Q: What does DFT (r2SCAN) give for ordered RbIBr0.5Cl0.5 (P-1, No. 2) (superlattice, 2/2 stacking)?
A: The electron effective mass is 0.94 mₑ.

Q: What does r2SCAN+SOC give for Cu2LaMg (Fm-3m, No. 225) (biaxial ε∥ = +1.2%, (111) plane) (remark: doubtful)?
A: The strain energy Es is -0.469 meV per atom.

Task: estimate the LDA+SOC result for Ca2MgSnN (P4/mmm) (remark: doubtful).
Answer: mean density of states in a window of roughly ±0.2 eV centred on EF 0.451 states/eV per atom

Q: What does r2SCAN+rVV10 give for PtCu3Ag2 (P-3m1)?
A: The mean density of states in a window of roughly ±0.2 eV centred on EF is 0.315 states/eV per atom.

In the lab, unstrained CuO2Sc (3-layer polytype, R-3m) shows an optical gap of 3.88 eV (powder, UV-vis absorption spectra).
Task: estimate the hybrid DFT (HSE06) result for rhombohedral CuO2Sc (biaxial ε∥ = +1.5%, (11-20) plane).
Answer: calculated lowest direct bandgap 3.697 eV, strain energy Es 5.975 meV per atom and average in-plane stress (tensile positive) 4.905 GPa

In the lab, SiO2 (quartz, P3121) shows a band gap of 9.0 eV (approximate).
Q: What does hybrid DFT (HSE06) give for alpha-cristobalite SiO2 (P41212)?
A: The calculated bandgap is 7.51 eV.

Q: What does DFT (PBEsol) give for Co2IrV3 (C2/m, No. 12)?
A: The V/N is 12.0 A^3/atom.

Task: estimate the DFT (r2SCAN) result for ordered Sc0.5Al0.5N (Pmmn, No. 59).
Answer: volumetric mass density 4.201 g/cc, average distance from each atom to its closest neighbor 2.074 angstrom, a 3.005 angstrom, length of lattice vector b 4.375 angstrom, c-axis lattice parameter 6.010 angstrom and Al-site bond length averaged over the 6 nearest neighbours 2.097 angstrom